First-principles data

ionizing collision of an electron with a free GeH3(SH) molecule producing GeH2(SH) + H⁺ + 2e / r²SCAN-D4//ωB97X-D3(BJ) (remark: not checked against measurements) / thermodynamic threshold energy at 0 K: 16.90 eV
amorphous In-Ga oxide (In:Ga = 1:2), Ga atom (bonded to 5 O at 1.80 to 2.17 Å), defect-free, quenched sample 1 / r²SCAN with semicore states (remark: such values missed their lab check; a learned potential made the glass) / C_Q (e²qQ/h) of ⁷¹Ga: -30.1 MHz
4H-silicon carbide in No. 186, fluorine-vacancy pair (F_{C}–V_{C}), 4H polytype, charge +1, on the C site with 4 Si at 1.89 Å and the C site with 4 Si at 1.88 to 1.90 Å, atom: Si with 1 F at 1.64 Å, 2 C at 1.83 Å and 1 Si at 2.43 Å, 1.6 Å from the defect / PBEsol ΔSCF on r²SCAN geometries (remark: such values missed their lab check; the frozen core may make Si's shifts 10 to 20% too large) / silicon 2p core-electron binding energy minus its value at the same site in the defect-free lattice: 0.56 eV / Si 2p core-level shift with respect to the site-averaged pristine bulk value: 0.58 eV
monoclinic (P21/c) Hf0.5Zr0.5O2 with Y on 6.25% of the cation sites and compensating vacancies on 1.56% of the O sites, clamped to the polar phase's (001) plane at 0% biaxial strain, in its own lowest orientation, one quasi-random Hf15Zr15Y2O63 cell / r²SCAN+rVV10 / effective coordination number of yttrium: 6.8 / average first-shell bond length of Y: 2.263 Å / effective coordination number of hafnium: 6.6 / average first-shell bond length of Hf: 2.121 Å / effective coordination number of zirconium: 6.6 / average first-shell bond length of Zr: 2.136 Å
interstitial N in a stack of amorphous SiO2 between Ru(0001) electrodes with 1.1 more O per nm², 1.0 Å from the electrode's outer plane at interface 1, 10.5×10¹³ per cm² / PBEsol (remark: one site in one model; not checked against measurements) / defect formation energy, EF set by the metal electrode, μ from the total energy of the N2 molecule: -1.58 eV
single gas-phase pair of neutral Li and Ge atoms, lowest state found, impact parameter b = 0, vs. Ecm / scalar-relativistic LDA (remark: not checked against measurements) / r_min at 1 eV: 1.606 Å / r_min at 3 eV: 1.465 Å / r_min at 10 eV: 1.172 Å / r_min at 30 eV: 0.900 Å / r_min at 100 eV: 0.650 Å / r_min at 300 eV: 0.4485 Å
monoclinic zirconium dioxide, interstitial fluorine atom (F_{i}), total spin moment of 2 μB in the +1 charge state and 1 μB in the 0 charge state, with a metastable structure in the +1 charge state / HSE06 (remark: the same atoms are lower as another defect; such values missed their lab check) / full width at half maximum of the emission band at 0 K for electron capture at charge +1: 0.58 eV
amorphous In-Ga-Zn oxide (In:Ga:Zn = 1:3:6), O atom (bonded to 1 Ga and 3 Zn; 2.85 Å from the defect) at an O vacancy (charge 0; the missing O was bonded to 1 In, 2 Ga and 1 Zn; nearest metals Ga at 1.7 Å, Ga at 1.7 Å, Zn at 1.8 Å, In at 2.7 Å and Ga at 3.2 Å) / r2SCAN (remark: such values missed their lab check; a learned potential made the glass) / ¹⁷O QCC (C_Q): -2.84 MHz / ηQ: 0.71
gas-phase ion-pair formation e⁻ + TaCl4(OEt) → TaCl3(OEt)⁺ + Cl⁻ + e⁻ / PBE0-D3(BJ)//ωB97X-D3(BJ) (remark: not checked against measurements) / thermodynamic threshold energy at 0 K: 6.69 eV
Ga vacancy near the interface of Al2O3 on GaN(0001), 1.6 Å into GaN from interface 2, N-face GaN (000-1) / Al2O3, 4-fold N coordination / r2SCAN (remark: one site in one model; the defect moves or rebonds away from this site; the same calculation in HSE06 missed its lab check) / E(+3/+2) − EV, with EV of GaN: 0.45 eV / E(+2/-1) − EV, with EV of GaN: 0.79 eV
the gas-phase dissociation SH(NEtMe)⁺ → SH⁺ + NEtMe / ωB97M-V//ωB97X-D3(BJ) (remark: not checked against measurements) / energy change on dissociation at 0 K: 5.23 eV
cubic Ta (tantalum metal) in No. 229 / r2SCAN / V/N: 18.1 Å³/atom [lab value: volume = 18.06 Å³/atom (diffraction)]
Si(100) (2×1) surface with two H per dimer, one on each dimer atom, reaction Si-H* + Hf(NEtMe)4 → Si-Hf(NEtMe)3* + HNEtMe (ligand exchange on a hydrogen-ended surface), 1.18 nm² surface cell / r²SCAN+rVV10 / ZPE(adsorbed state before reaction) − ZPE(separated reactants): 0.00 eV / ΔZPE of reaction (separated reactants → separated products): 0.12 eV
O vacancy in an m-HfO2(001) stack contacted on both sides by TaC(001) electrodes, interface 2, m-HfO2 side, 6.3 Å from the electrode's surface plane, site bonded to 3 Hf, 7.5×10¹³ /cm² / LAK (remark: one site in one model) / q at EF of the electrode: 0.00 e / Bader charge transfer from defect to electrode, in electrons gained by the electrode: 0.00
the gas-phase ion-pair formation e⁻ + CH2ClCH2Cl → CH2ClCH2⁺ (rearranged) + Cl⁻ + e⁻, parent molecule: 1,2-dichloroethane / PBE0-D3(BJ)//ωB97X-D3(BJ) (remark: not checked against measurements) / thermodynamic threshold energy at 0 K: 7.65 eV
baddeleyite-type hafnia, manganese-on-hafnium substitution (Mn_{Hf}), total spin moment of 4 μB in the +1 charge state and 3 μB in the 0 charge state / r2SCAN (remark: the spin is unsure; one charge would lose its carrier to a band; the host also self-traps holes; from an extrapolated curve; such barriers missed their lab check, and real ones can be far lower) / classical thermal barrier for hole capture from the 1D configuration-coordinate model, starting charge state 0: 0.20 eV / Marcus barrier for hole capture in charge state 0: 0.22 eV